## AgSO3 [No. 11]
MACE-MPA-0+D3(BJ) (machine-learned potential) results
lowest zone-center optical phonon frequency (negative if imaginary): -443.9 1/cm

## RuCrN2 [No. 156]
PBE results
ρ_calc: 6.846 g/cc
mean nearest-neighbour (NN) spacing: 1.897 Å
unit-cell parameter a: 3.011 Å
cell parameter along the c axis: 5.592 Å
average of the 4 shortest interatomic distances from the Cr site: 1.857 Å

## Cs2SnGeI6 [P4/m]
HSE06@PBE results
calculated E_gap: 0.99 eV
observed: Cs2SnGeI6 (alloy, R3m): band gap 1.5 eV (film, optical absorption)

## ZrAl3-type Pd3Tl [I4/mmm]
r2SCAN results
average volume per atom: 16.5 A^3/atom

## 2H-WSe2 [No. 194], (0001) biaxial strain, ε = +1.6%
PBE+D3(BJ) results
remark: without LO-TO splitting
maximum zone-center phonon frequency (no LO-TO splitting): 301 1/cm
observed: unstrained WSe2 (P63/mmc): highest zone-centre phonon 310 cm⁻¹ (resonant Raman scattering)

## Al2AsSb [No. 160], (0001) biaxial strain, ε = -0.75%
PBE+D3(BJ) results
average volume per atom: 25.5 A^3/atom

## Ba2YGaTe5 [No. 36]
LDA results
maximum distance from Ga to its first-shell neighbors: 2.703 Å

## Ga3N2Sb [No. 156]
LDA results
remark: doubtful
electronic density of states near the Fermi level (within about 0.2 eV): 0.222 states/eV per atom